{"compound": "NH4Be2(BO3)F2", "space_group": "R3", "measured": "NH4Be2(BO3)F2 (R32): optical gap 8.12 eV (UV absorption edge)", "method": "HSE06 hybrid DFT", "calculated direct gap E_g^dir [eV]": 8.09}
{"compound": "ScWC₂(001) slab", "space_group": "Pnma, No. 62", "method": "r2SCAN meta-GGA", "surface formation energy [J/m2]": 2.35}
{"compound": "ScMo2As2S2", "space_group": "P63/mmc", "system": "no spin", "method": "r2SCAN meta-GGA", "heat of formation [eV/atom]": -0.80}
{"compound": "K₂SrAl₄Si₄(001) slab", "space_group": "I4/mmm, No. 139", "method": "r2SCAN meta-GGA", "work function [eV]": 1.57}
{"compound": "HfTi₄N", "space_group": "C2/c, No. 15", "method": "HSE06 hybrid DFT", "calculated bandgap energy [eV]": 0.00}
{"compound": "AgScHfSe4", "space_group": "Imma", "system": "(110) surface", "method": "r2SCAN meta-GGA", "surface formation energy [J/m2]": 0.51}
{"compound": "sodium zinc diphosphate", "space_group": "P4₂/mnm, No. 136", "method": "HSE06 hybrid DFT", "calculated direct gap E_g^dir [eV]": 6.11}
{"compound": "molybdenum(V) oxide", "space_group": "Pmmn, No. 59", "method": "r2SCAN+U", "heat of formation [eV/atom]": -1.92}
{"compound": "Y₂HfS₅", "space_group": "Pbam, No. 55", "method": "HSE06 hybrid DFT", "calculated bandgap energy [eV]": 1.17}
{"compound": "Co₃Ni₂Pt", "space_group": "P1̄, No. 2", "method": "r2SCAN meta-GGA", "total magnetic moment per atom [μB per atom]": 1.25}
{"compound": "NiPd₆Bi₄Te₄(0001) slab", "space_group": "P3m1, No. 156", "method": "r2SCAN meta-GGA", "surface formation energy [J/m2]": 0.16}
{"compound": "AgAu₅(011̄2) slab", "space_group": "R32, No. 155", "method": "r2SCAN meta-GGA", "work function [eV]": 4.81}
{"compound": "Ba2CaBiO6", "space_group": "Fm-3m", "method": "r2SCAN+rVV10", "mean atomic volume [Å³/atom]": 16.0}
{"compound": "boron nitride", "space_group": "R3m, No. 160", "measured": "BN (c-BN (cubic)): formation enthalpy -266.8 kJ/mol, or -1.383 eV/atom (298 K, fluorine bomb calorimetry)", "method": "r2SCAN+rVV10", "heat of formation [eV/atom]": -1.38}
{"compound": "NaGdAg₈Cd₂Sn₄Se₈S₈", "space_group": "C2, No. 5", "method": "HSE06 hybrid DFT", "calculated bandgap energy [eV]": 1.24}
{"compound": "Hf16NiAg8Te7", "space_group": "P4mm", "method": "r2SCAN meta-GGA", "heat of formation [eV/atom]": -0.38}
{"compound": "ordered In₀.₅Ga₀.₅N", "space_group": "P4̄2₁m, No. 113", "measured": "In0.5Ga0.5N (alloy, wurtzite, P63mc): band gap 1.75 eV (film, 295 K, optical absorption)", "method": "HSE06 hybrid DFT", "calculated bandgap energy [eV]": 1.05}
{"compound": "Ca₆TaO₈", "space_group": "Fm3̄m, No. 225", "method": "r2SCAN meta-GGA", "ρ [g/cm³]": 4.28, "decomposition energy (negative if stable) [meV atom⁻¹]": 77, "cohesive energy [eV/atom]": 6.03, "electronic density of states at the Fermi level N(E_F) [per eV per atom]": 0.31}
{"compound": "Cs₂Cu₂MgI₃Br₃", "space_group": "P2₁/m, No. 11", "method": "r2SCAN+rVV10", "G-modulus [GPa]": 7, "tensile modulus [GPa]": 18}
{"compound": "ordered Ta₀.₆Nb₀.₄C", "space_group": "I4/mmm, No. 139", "method": "r2SCAN meta-GGA", "bulk modulus [GPa]": 329}
{"compound": "Bi₄Cu₈O₄S₇", "space_group": "I4̄m2, No. 119", "method": "r2SCAN+rVV10", "calculated bandgap energy [eV]": 0.00}
{"compound": "Os₂Ga₅Si", "space_group": "Pnnm, No. 58", "method": "r2SCAN meta-GGA", "ρ [g/cm³]": 8.95, "decomposition energy (negative if stable) [meV atom⁻¹]": 120, "cohesive energy [eV/atom]": 4.58, "electronic density of states at the Fermi level N(E_F) [per eV per atom]": 0.55}
{"compound": "Zr₃₆Au₁₇C₁₇PS", "space_group": "Cm, No. 8", "method": "r2SCAN meta-GGA", "ρ [g/cm³]": 9.31, "decomposition energy (negative if stable) [meV atom⁻¹]": 94, "cohesive energy [eV/atom]": 6.33, "electronic density of states at the Fermi level N(E_F) [per eV per atom]": 0.74}
{"compound": "manganese mononitride", "space_group": "P6₃/mmc, No. 194", "method": "r2SCAN meta-GGA", "heat of formation [eV/atom]": -0.58}